Task: estimate the SevenNet-l3i5 (machine-learned potential) result for Ba2ScSbO6 (Fm-3m).
Answer: V/N 14.4 A^3/atom

Q: What does r²SCAN+D3(BJ) give for Sc2HfN2 (R-3m)?
A: The V/N is 14.0 A^3/atom.

Q: What does r²SCAN+D3(BJ) give for FeAs2O (Pmc21)?
A: The V/N is 19.0 A^3/atom.

Task: estimate the DFT (PBEsol) result for C3 Si2 (I$\bar{4}$m2, tetragonal) (at 5 GPa).
Answer: V/N 9.2 A^3/atom

Task: estimate the r²SCAN+D4+SOC result for Cd2 Se1 Te2 Zn1 (Imm2, orthorhombic).
Answer: V/N 30.4 A^3/atom

Q: What does PET-OMat-S (machine-learned potential) give for CoCu5 (Cmmm)?
A: The V/N is 11.7 A^3/atom.

Q: What does DFT (PBEsol) give for Au4 Mg2 S3 Se5 (P1, triclinic)?
A: The V/N is 20.6 A^3/atom.

Q: What does mBEEF give for Ge1 Si1 Sn2 (Pmm2, orthorhombic)?
A: The V/N is 27.7 A^3/atom.

Q: What does DFT (PBEsol) give for Ag3 Ni2 Pd5 (Pm, monoclinic)?
A: The V/N is 14.4 A^3/atom.

Task: estimate the DFT (r2SCAN) result for Al1 Ga1 N2 (P4/mmm, tetragonal) (at 3 GPa).
Answer: V/N 8.8 A^3/atom

Q: What does PET-OMat-S (machine-learned potential) give for Lu2 N1 S1 (P6$_3$/mmc, hexagonal)?
A: The V/N is 16.5 A^3/atom.

Q: What does OFR2 give for Ba1 Ga2 In2 (I4/mmm, tetragonal) (+2.4% biaxial strain in the (110) plane)?
A: The V/N is 25.9 A^3/atom.

Q: What does DFT (r2SCAN) give for B1 Ru1 (P$\bar{6}$m2, hexagonal) (+2.4% biaxial strain in the (11-20) plane)?
A: The V/N is 10.4 A^3/atom.

Task: estimate the PET-OMat-S (machine-learned potential) result for Ca2 Cs4 S3 Te1 (Cm, monoclinic).
Answer: V/N 42.1 A^3/atom

Task: estimate the DFT (LDA) result for Cs1 I3 Rb2 (P$\bar{3}$m1, trigonal).
Answer: V/N 46.9 A^3/atom

Q: What does Stillinger-Weber (force field) give for CdZn4Te5 (R3m)?
A: The V/N is 29.4 A^3/atom.

Task: estimate the rVV10 result for Pd2 Sc1 Zn1 (P4/mmm, tetragonal).
Answer: V/N 16.5 A^3/atom

Q: What does DFT (PBEsol) give for Bi1 K2 Na1 (F$\bar{4}$3m, cubic)?
A: The V/N is 34.3 A^3/atom.

Task: estimate the SevenNet-l3i5 (machine-learned potential) result for Co2 Ga1 Ti1 (Fm$\bar{3}$m, cubic) (+1.5% biaxial strain in the (001) plane).
Answer: V/N 12.5 A^3/atom
In the lab, unstrained Co2 Ga1 Ti1 (Fm-3m) shows a volume of 12.47 Å³/atom (diffraction).

Q: What does DFT (r2SCAN) give for F1 In1 Mo1 O4 (C2/m, monoclinic) (at 6 GPa)?
A: The V/N is 14.1 A^3/atom.

Task: estimate the hybrid DFT (HSE06) result for Cs3RbAu2P2 (Pm).
Answer: V/N 34.9 A^3/atom

Q: What does DFT (PBEsol) give for In1 Pd1 Sr1 (P$\bar{6}$m2, hexagonal)?
A: The V/N is 26.4 A^3/atom.

Q: What does vdW-DF2 give for As1 Ga2 P1 (P3m1, trigonal) (-0.5% biaxial strain in the (0001) plane)?
A: The V/N is 24.3 A^3/atom.

Task: estimate the DFT (r2SCAN) result for Mg2 S1 Se1 (I$\bar{4}$2d, tetragonal).
Answer: V/N 24.3 A^3/atom

Task: estimate the hybrid DFT (HSE06) result for Cd1 Pb1 S3 Sn1 (P3m1, trigonal) (+1.5% biaxial strain in the (0001) plane).
Answer: V/N 24.1 A^3/atom

Task: estimate the DFT (LDA) result for Cl1 F1 (P2$_1$/c, monoclinic).
Answer: V/N 16.0 A^3/atom

Q: What does hybrid DFT (HSE06) give for Ag1 Ca1 Cu1 Y1 (F$\bar{4}$3m, cubic)?
A: The V/N is 23.4 A^3/atom.

Task: estimate the DFT (PBEsol) result for Ge1 La4 O18 Si1 Ti4 (Cm, monoclinic).
Answer: V/N 12.4 A^3/atom

Task: estimate the DFT (r2SCAN) result for Cu2 S2 Se2 Sn1 Zn1 (P$\bar{4}$2$_1$m, tetragonal) (2 + 2 superlattice).
Answer: V/N 21.4 A^3/atom

Task: estimate the PET-MAD-S 1.6+D3(BJ) (machine-learned potential) result for N3 Ta1 Zn2 (Cmc2$_1$, orthorhombic).
Answer: V/N 12.4 A^3/atom

Q: What does DFT (r2SCAN) give for Ni1 Sn2 (I4/mcm, tetragonal)?
A: The V/N is 18.8 A^3/atom.

Q: What does DFT (r2SCAN) give for Cu4 Hf1 Pd1 (F$\bar{4}$3m, cubic)?
A: The V/N is 13.3 A^3/atom.